First-principles data

compound; space group; experimental value; theory; result
O6V2Zn; Amm2, no. 38; -; r2SCAN shifted to the HSE06 gap; "refractive index at 589 nm (along a) 2.09; refractive index at 589 nm (along b) 1.96; refractive index at 589 nm (along c) 2.09"
Au3GaMn; Cmcm, no. 63; -; r2SCAN; "field gradient Vzz (Mn) -0.69 ×10²¹ V/m²; field gradient's asymmetry (Mn) 0.15; quadrupole coupling size (Mn) 5.47 MHz; highest NQR line (Mn) 1.63 MHz; field gradient Vzz (Ga) -1.10 ×10²¹ V/m²; field gradient's asymmetry (Ga) 0.55"
AgBr2Cl2Rb2; Pmm2, no. 25; -; r2SCAN+rVV10 shifted to the HSE06 gap; "theoretical onset above band gap 0.05 eV; onset of direct absorption at 10 per μm 1.48 eV; direct absorption at 589 nm 0.00 per μm; efficiency of an ideal solar cell 0.5 μm thick by direct absorption 19.5 %"
rosiaite-type O6PbSb2; -; band gap = 3.54 eV (powder, UV-vis diffuse reflectance); HSE06; theoretical band gap 3.34 eV
Ag5F12Sc2; C2/m, no. 12; -; r2SCAN; "mean Bader charge (Ag) 0.88 e; mean Bader charge (Sc) 2.26 e; mean Bader charge (F) -0.74 e"
Mn5O15Y4Zr; P1, no. 1; -; r2SCAN+U; "hole mass (along a) 2.2 m_e; hole mass (at 9° from the normal to the ab plane) 35 m_e"
As3LuZn3; P63/mmc, no. 194; -; r2SCAN shifted to the HSE06 gap; "refractive index at 589 nm (across c) 4.48; refractive index at 589 nm (along c) 4.40"
Bi2WO6; Aea2; -; r2SCAN; "field gradient Vzz (Bi) -43.7 ×10²¹ V/m²; field gradient's asymmetry (Bi) 0.44; quadrupole coupling size (Bi) 445 MHz; highest NQR line (Bi) 73.1 MHz; field gradient Vzz (W) -38.0 ×10²¹ V/m²; field gradient's asymmetry (W) 0.35"